Simulation summary

Compound  Space group  System  Functional  Remark  Result  measured
Pd12AuSn3  P4/mmm  -  r2SCAN  -  unit cell dimension a 4.006 angstrom; c 15.92 angstrom; ρ 11.89 g/cm^3; average nearest-neighbour interatomic distance 2.804 angstrom  -
V6IrCo  #139  -  PBEsol  -  unit cell dimension a 4.143 angstrom; c 11.80 angstrom; ρ 9.132 g/cm^3; average nearest-neighbour interatomic distance 2.527 angstrom  -
BaCuAg2In  #107  ε_[001] = +3%, uniaxial  r2SCAN  -  unit cell dimension a 4.894 angstrom; c 10.23 angstrom; ρ 7.202 g/cm^3; average nearest-neighbour interatomic distance 2.828 angstrom; minimum distance from Cu to its nearest neighbors 2.658 angstrom; largest Cu–ligand distance in the first coordination shell 2.671 angstrom  -
Mo2Ru3  #156  at 12 GPa  PBEsol  -  unit cell dimension a 2.695 angstrom; c 21.70 angstrom; ρ 12.05 g/cm^3; average nearest-neighbour interatomic distance 2.640 angstrom  -
GdCu2  #74  +1.5% biaxial strain parallel to (001)  PBEsol  -  unit cell dimension a 4.343 angstrom; lattice constant b 6.857 angstrom; c 7.091 angstrom; ρ 8.944 g/cm^3; average nearest-neighbour interatomic distance 2.628 angstrom; minimum distance from Cu to its nearest neighbors 2.473 angstrom  GdCu2 (orthorhombic, distorted AlB2-type, Imma): a = 4.32, b = 6.858, c = 7.33 Å (diffraction, on the paper's own axes)
In4Ga2P5As  #156  -  r2SCAN  -  unit cell dimension a 4.091 angstrom; c 20.14 angstrom; ρ 4.714 g/cm^3; average nearest-neighbour interatomic distance 2.476 angstrom  -
LaY3Ge2Mo2O16  #5  -  r2SCAN  -  unit cell dimension a 7.302 angstrom; lattice constant b 11.15 angstrom; c 7.275 angstrom; ρ 5.600 g/cm^3; average nearest-neighbour interatomic distance 1.877 angstrom; lattice angle β of the conventional cell 90.16 degrees  -
ordered In0.5Ga0.5P  #156  -  HSE06  -  unit cell dimension a 3.998 angstrom; c 19.83 angstrom; ρ 4.473 g/cm^3; average nearest-neighbour interatomic distance 2.430 angstrom; minimum distance from Ga to its nearest neighbors 2.367 angstrom; largest Ga–ligand distance in the first coordination shell 2.426 angstrom  -
ZnHg3P8  C2/m  -0.75% biaxial strain in the (100) plane  r2SCAN+D3(BJ)  -  unit cell dimension a 9.556 angstrom; lattice constant b 6.524 angstrom; c 7.765 angstrom; ρ 6.401 g/cm^3; average nearest-neighbour interatomic distance 2.279 angstrom; minimum distance from Hg to its nearest neighbors 2.474 angstrom  -
AlIn2Sb3  #44  ε_[100] = +2%, uniaxial  r2SCAN  -  unit cell dimension a 6.097 angstrom; lattice constant b 35.49 angstrom; c 6.059 angstrom; ρ 6.301 g/cm^3; average nearest-neighbour interatomic distance 2.920 angstrom; minimum distance from Al to its nearest neighbors 2.806 angstrom  -
V2Mn3Al  Cmmm  -  r2SCAN  doubtful  unit cell dimension a 4.246 angstrom; lattice constant b 12.74 angstrom; c 3.044 angstrom; ρ 5.924 g/cm^3; average nearest-neighbour interatomic distance 2.592 angstrom  -
W2MoSe3STe2  P1  Cm order with 17% unlike pairs  HSE06+D3  -  unit cell dimension a 17.18 angstrom; lattice constant b 3.322 angstrom; c 7.071 angstrom; ρ 8.425 g/cm^3; average nearest-neighbour interatomic distance 2.510 angstrom  -
RuNiAg2Al6  #38  -  r2SCAN  -  unit cell dimension a 4.492 angstrom; lattice constant b 4.479 angstrom; c 14.45 angstrom; ρ 6.137 g/cm^3; average nearest-neighbour interatomic distance 2.573 angstrom  -
WGeO4  Pnna  -1% biaxial strain in the (001) plane  r2SCAN  -  unit cell dimension a 5.491 angstrom; lattice constant b 11.30 angstrom; c 5.024 angstrom; ρ 6.826 g/cm^3; average nearest-neighbour interatomic distance 1.864 angstrom; minimum distance from W to its nearest neighbors 1.809 angstrom  -
CsLaSTe  #160  -3.6% biaxial strain parallel to (0001)  HSE06  -  unit cell dimension a 4.354 angstrom; c 26.20 angstrom; ρ 4.998 g/cm^3; average nearest-neighbour interatomic distance 3.148 angstrom; minimum distance from La to its nearest neighbors 2.903 angstrom; largest La–ligand distance in the first coordination shell 3.193 angstrom  -
LiNbO3-type zinc metatitanate  -  ε_[0001] = +1.2%, uniaxial  HSE06  -  unit cell dimension a 5.074 angstrom; c 13.90 angstrom; ρ 5.183 g/cm^3; average nearest-neighbour interatomic distance 1.886 angstrom; minimum distance from Zn to its nearest neighbors 2.028 angstrom; largest Zn–ligand distance in the first coordination shell 2.242 angstrom  unstrained ZnTiO3 (LiNbO3 type, R3c): a = 5.095, c = 13.718 Å; unstrained ZnTiO3 (R-3): density = 5.12 g/cm³ (298 K)